- Nd2AlO3N (I4mm): r2SCAN meta-GGA volume 12.3 Å³/atom [experimental value: volume 12.28 Å³/atom (diffraction)]
- WTe2 (tungsten telluride) (P21/m, no. 11): r2SCAN+D4 volume 27.4 Å³/atom
- CrRbF3 (I4/mcm, no. 140): DFT (PBE) volume 16.3 Å³/atom
- Ni2Zr3Hf (Fmm2, no. 42): r2SCAN meta-GGA volume 18.2 Å³/atom
- PtCs2O2 (Immm, no. 71), no spin: r2SCAN meta-GGA volume 20.6 Å³/atom
- AlO(OH) (aluminum oxide hydroxide) (Fdd2, no. 43): r2SCAN meta-GGA volume 7.0 Å³/atom [experimental value: AlO(OH) (Pnma): volume 7.38 Å³/atom (diffraction)]
- LaZnSi (P63/mmc): DFT (PBE) volume 22.6 Å³/atom
- KMnCl3 (potassium manganese trichloride) (Pnma, no. 62): r2SCAN+U+rVV10 volume 23.9 Å³/atom
- Pd4BaGe4 (I422, no. 97): r2SCAN meta-GGA volume 20.0 Å³/atom
- Zn2Pt3O8 (C2/m), no spin: r2SCAN meta-GGA volume 11.6 Å³/atom
- FeRe3Zr2 (P63/mmc, no. 194): r2SCAN meta-GGA volume 16.8 Å³/atom
- double perovskite Ba2MnWO6 (Fm-3m): r2SCAN+rVV10 volume 13.7 Å³/atom
- Pd2KTe3 (R-3m, no. 166): r2SCAN meta-GGA volume 30.4 Å³/atom
- ThSrI6 (P-31c, no. 163): r2SCAN+rVV10 volume 45.7 Å³/atom
- VTiLiF6 (C2/c, no. 15): r2SCAN meta-GGA volume 11.2 Å³/atom
- LuCsS2 (R-3m, no. 166): DFT (PBE) volume 28.2 Å³/atom
- TaAuCs2S4 (C2, no. 5): r2SCAN+rVV10 volume 31.0 Å³/atom
- MnNiMgO4 (P4122, no. 91): r2SCAN+U volume 10.2 Å³/atom
- BaH3BO4 (P21, no. 4): r2SCAN+rVV10 volume 9.4 Å³/atom
- BiMgK (P4/nmm, no. 129): DFT (PBE) volume 34.5 Å³/atom
- BaLu2S2I4 (C2/m): DFT (PBE) volume 38.6 Å³/atom
- Ni2TiMg5Sc2 (P4/mmm, no. 123): DFT (PBE) volume 19.7 Å³/atom
- Cu4LaSi2 (Cmmm, no. 65): r2SCAN meta-GGA volume 15.5 Å³/atom
- Lu2YO3F3 (P-3m1): r2SCAN meta-GGA volume 12.6 Å³/atom
- VRa2O3F3 (Cm, no. 8): r2SCAN meta-GGA volume 16.5 Å³/atom
- Co2AsO6 (P42/mnm): DFT (PBE) volume 9.1 Å³/atom
- Nb5SiB3 (I4/mcm, no. 140): DFT (PBE) volume 13.5 Å³/atom
- Cr2Mn3S6 (P-31m, no. 162): r2SCAN+rVV10 volume 16.9 Å³/atom
- BaCu2CdC6N6 (P1, no. 1): r2SCAN meta-GGA volume 19.9 Å³/atom
- Cr3FeS6 (R3, no. 146): HSE06 hybrid DFT volume 18.9 Å³/atom
- KSCN (potassium sulfocyanate) (Cm, no. 8): r2SCAN meta-GGA volume 25.4 Å³/atom [experimental value: KSCN (Pbcm): volume 20.93 Å³/atom (diffraction)]
- Sc2Ta3C5 (C2/m): DFT (PBE) volume 11.5 Å³/atom